Calculated properties

We ran r2SCAN meta-GGA on Mo5Cr (space group C2/m) (+1% uniaxial strain along [010]) and found that its calculated band gap is 0.00 eV.

When unstrained SiC (33R, R3m) is measured, the band gap is 3.0 eV. We ran HSE06 hybrid DFT on 33R-SiC (+2.4% biaxial strain in the (10-10) plane) and found that its calculated band gap is 2.59 eV.

We ran r2SCAN meta-GGA on CaBi2TiO6 (space group R3) and found that its strong optical absorption onset E_onset at 10 μm⁻¹ is 3.373 eV, its R(589 nm) is 19.49 %, its RI at 589 nm is 2.581, its extinction coefficient κ (λ = 589 nm) is 0.000, its RI at 193 nm is 2.269 and its extinction coefficient κ (λ = 193 nm) is 1.660.

We ran DFT (PBEsol) on SnMgCs2S4 (space group #121) and found that its me* is 0.38 m₀.

When Al3AgIrCo (space group #139) is calculated with DFT (PBEsol), the E_form is -0.53 eV/atom.

When USbBi (space group #129) (+1.2% biaxial strain in the (001) plane) is calculated with SCAN+rVV10, the total magnetic moment per atom is 0.00 μB/atom.

When Hg2MgS3 (space group #8) (Cm order) is calculated with DFT (PBEsol), the mean atomic volume is 24.5 Å3/atom.

When InCs2Br5 (space group #123) is calculated with DFT-LDA (remark: doubtful), the hole effective mass (harmonic mean over directions) is 0.953 m₀.

When unstrained CuSr2O2Cl2 (I4/mmm) is measured, the optical gap is 2.0 eV (roughly, at the peak of the charge-transfer exciton, at an unstated temperature, from the optical absorption spectrum). When CuSr2O2Cl2 (space group #139) (+1% uniaxial strain along [110]) is calculated with PBEsol+DMFT, the calculated band gap is 1.44 eV.

We ran PET-OMat-S (machine-learned potential) on Co6BGa2 (space group P-62m) and found that its B0 is 173 GPa.

When NbGdSe4 (space group #15) is calculated with DFT (PBEsol), the DOS near EF (about ±0.4 eV) is 0.206 states/eV per atom, the spin polarization near EF is -9.96 % and the largest local magnetic moment (spin contribution) is 6.769 μB.

When Ga3PAsSb (space group #156) is calculated with PET-OMat-S (machine-learned potential) (remark: without LO-TO splitting), the ω_max(Γ) is 335 cm^-1.

We ran r2SCAN meta-GGA on CdAg2SiSe4 (space group #31) and found that its hole effective mass (harmonic mean over directions) is 0.749 m₀ and its median photon energy of the optical transitions is 5.135 eV.

When Mg3Cd4S2Se5 (space group #160) (+1.2% biaxial strain in the (11-20) plane) is calculated with HSE06 hybrid DFT, the calculated lowest direct band-gap energy E_dir is 1.160 eV, the strain energy is 2.257 meV/atom and the average in-plane stress (tensile positive) is 1.454 GPa.

We ran HSE06 hybrid DFT on CaLaGdCu6 (space group P63/mmc) (remark: doubtful: it includes the strain energy of another functional's geometry) and found that its E_form is -0.13 eV/atom.

When Ti3TaSiC2 (space group #63) is calculated with r2SCAN meta-GGA, the calculated band gap is 0.00 eV.

When Sn2TeO6 (space group #162) is calculated with rev-vdW-DF2, the mean atomic volume is 14.2 Å3/atom.

We ran DFT (PBEsol) on Cu2Pd4YSi (space group #166) (+0.75% biaxial strain in the (0001) plane) and found that its mean atomic volume is 15.0 Å3/atom.

We ran r2SCAN+D3(BJ) on CuClI (space group P-1) (-0.75% uniaxial strain along [100]) and found that its cell length a is 4.068 Å, its b lattice parameter is 6.462 Å, its unit-cell edge length c is 6.689 Å, its calculated density is 4.888 g/cc, its mean distance to the closest neighbouring atom is 2.373 Å and its minimum first-shell distance around Cl is 2.283 Å.

We ran r2SCAN meta-GGA on CuInS (space group #166) (remark: doubtful: the k-mesh, or the interpolation on it, may be too coarse) and found that its DOS near EF (about ±0.4 eV) is 0.374 states/eV per atom.

We ran PBEsol+DMFT on AlPt2Ti (space group #123) and found that its calculated band gap is 0.00 eV.

When In2Co3B2 (space group #65) is calculated with MACE-MPA-0 (machine-learned potential), the lowest q = 0 optical phonon frequency ν_opt (minus sign if imaginary) is 63.84 cm^-1.

We ran DFT (PBEsol) on Ti2Co3NiAl10 (space group Amm2) and found that its mean atomic volume is 13.5 Å3/atom.

When TbPtC2 (space group Amm2) (+1% uniaxial strain along [100]) is calculated with PET-OMat-S (machine-learned potential), the strain energy is 0.681 meV/atom and the uniaxial stress (tension positive) is 1.535 GPa.

When PtPd7W (space group #44) is calculated with r2SCAN meta-GGA, the calculated band gap is 0.00 eV.

We ran PET-OMAD-S (machine-learned potential) on ZnSbAs (space group #156) (-4.5% biaxial strain in the (0001) plane) and found that its strain energy is 24.92 meV/atom and its average in-plane stress (tensile positive) is -4.282 GPa.

When TaScBa2O6 (space group #123) is calculated with MACE-MPA-0 (machine-learned potential), the E_form is -3.27 eV/atom.

When fergusonite TaLuO4 (space group #15) (-0.5% biaxial strain in the (001) plane) is calculated with SOGGA11, the me* is 1.62 m₀.

When AuBSe2 (space group #122) is calculated with PET-OMat-S (machine-learned potential) (remark: without LO-TO splitting), the ω_max(Γ) is 536 cm^-1.

We ran HSE06 hybrid DFT on Ca2MnO4 (space group I4/mmm) (remark: not the ground state) and found that its calculated band gap is 1.37 eV.

We ran r2SCAN+rVV10 on Pt2Cu7 (space group P-31m) and found that its mean atomic volume is 12.4 Å3/atom.

When a nanosheet of B2NSb (+2.25% biaxial strain in its plane) is calculated with r2SCAN meta-GGA (remark: without LO-TO splitting), the ω_max(Γ) is 1089 cm^-1.